DFT results

## NaBa3CaB3N6 (space group R-3m), (21-31) surface
r²SCAN results
remark: may be polar
surface energy: 1.10 J/m²

## Ti4SnGe6TcF32 (space group Cm, no. 8)
r²SCAN+rVV10 results
formation energy: -2.84 eV per atom

## Ag2MgSnS4 (space group I-4)
r²SCAN+rVV10 results
formation energy: -0.65 eV per atom

## CsRbNaPO4 (space group P213, no. 198)
r²SCAN results
density: 3.92 g/cm³
cohesive energy: 4.49 eV/atom

## CuMg2ScO4 (space group P-3m1, no. 164)
HSE results
theoretical least direct gap: 4.28 eV

## Zr5CN4 (space group I4/m), (001) surface
r²SCAN results
surface energy: 1.62 J/m²

## Cu3SCl2 (space group Imm2, no. 44)
r²SCAN results
density: 4.31 g/cm³
energy above competing phases: 15 meV/atom
cohesive energy: 3.37 eV/atom
states at Fermi level: 0.59 per eV per atom

## ScAl (space group Cmcm, no. 63)
r²SCAN results
remark: the magnetic order is undecided
magnetic moment: 0.21 μB per atom

## SiTeS (space group P-1)
r²SCAN+D4 results
volume: 29.8 Å³ per atom

## beryllium chromate (BeCrO4) (space group I-4, no. 82)
r²SCAN+rVV10 results
bulk modulus: 15 GPa

## SrB2C2 (space group P4/mbm), (001) surface
r²SCAN results
surface energy: 1.24 J/m²

## ordered Sc0.25Ga0.75N (space group Cmcm, no. 63)
HSE results
theoretical band gap: 3.60 eV

## U3V2O11(SeO4)3 (space group C2, no. 5), (100) slab
r²SCAN+rVV10 results
semilocal ionisation energy: 7.42 eV
semilocal electron affinity: 5.16 eV

## rhodium vanadate (RhVO4) (space group P2/c, no. 13)
r²SCAN+U results
volume: 9.9 Å³ per atom

## ordered Ba0.5Ca0.5Sn (space group Pmmn, no. 59)
r²SCAN, from the Fermi surface results
mean plasma frequency: 2.06 eV

## Na6Th7GeF30 (space group R-3), (11-20) surface
r²SCAN results
ionization energy: 4.46 eV

## LiY2Rh2 (space group P4/mbm)
GGA-PBEsol results
magnetic moment: 0.00 μB per atom

## Th3CN2 (space group P-3m1, no. 164)
r²SCAN results
bulk modulus: 172 GPa

## MoPt2-type WPt2, (031) slab
GGA-PBEsol results
surface energy: 2.70 J/m²

## Sc2W5B7 (space group Cmcm)
r²SCAN results
shear modulus: 223 GPa
Young's modulus: 532 GPa

## Bi3Ni2CoO8 (space group Pmc21, no. 26)
HSE results
theoretical band gap: 2.55 eV

## CuAu-type copper indium telluride
HSE results
theoretical band gap: 0.87 eV
expt.: CuInTe2 (I-42d): band gap = 1.06 eV

## MgNi2Sb (space group Fm-3m, no. 225)
r²SCAN results
volume: 14.3 Å³ per atom
expt.: volume = 13.84 Å³/atom (diffraction)

## ordered GaSe0.5S0.5 (space group P63mc, no. 186)
HSE06+D3 results
theoretical band gap: 1.92 eV